CoPt in No. 51, at 20 GPa | DFT (LDA) | total magnetic moment per atom: 1.1 Bohr magnetons per atom [experiment: CoPt (P4/mmm) at ambient pressure: saturation moment per atom 1.2 μB (magnetization)]
BaYCo2O5 in No. 123, spins ferromagnetic | DFT-r2SCAN | total magnetic moment per atom: 0.6 Bohr magnetons per atom
PtFeCo6 in Cmmm | AM05 | total magnetic moment per atom: 1.6 Bohr magnetons per atom
FePd6Au in P4/mmm, on the lattice of FePd6Ni | TM | total magnetic moment per atom: 0.6 Bohr magnetons per atom
Fe5Al3 in Cmmm, -0.75% uniaxial strain along [001] | DFT (LDA) | total magnetic moment per atom: 0.4 Bohr magnetons per atom
BaMnO3 in P-3m1 | OFR2 (remark: not the ground state) | total magnetic moment per atom: 0.6 Bohr magnetons per atom
SrRuTeO6 in No. 163 | DFT-r2SCAN | total magnetic moment per atom: 0.2 Bohr magnetons per atom
TaRuCoGa in F-43m, +1% biaxial strain in the (111) plane | PBEsol+SOC | total magnetic moment per atom: 0.2 Bohr magnetons per atom
plutonium bismuthide in No. 225 | LDA (VWN) | total magnetic moment per atom: 2.5 Bohr magnetons per atom
CsNaMnH6 in No. 216 | rSCAN | total magnetic moment per atom: 0.3 Bohr magnetons per atom
MoMnTe4 in No. 164 | rev-vdW-DF2 | total magnetic moment per atom: 0.4 Bohr magnetons per atom
TaFeCo4 in No. 216 | DFT-r2SCAN | total magnetic moment per atom: 1.4 Bohr magnetons per atom
NbMn2Ga in Fm-3m, on the lattice of MoMn2Ga | DFT-PBEsol | total magnetic moment per atom: 0.5 Bohr magnetons per atom
CeIr3B in No. 221 | DFT-PBEsol | total magnetic moment per atom: 0.0 Bohr magnetons per atom
Mn7Sn in No. 225 | TM | total magnetic moment per atom: 3.1 Bohr magnetons per atom
ordered Hf0.5Ti0.5F3 in No. 225 | DFT-r2SCAN | total magnetic moment per atom: 0.2 Bohr magnetons per atom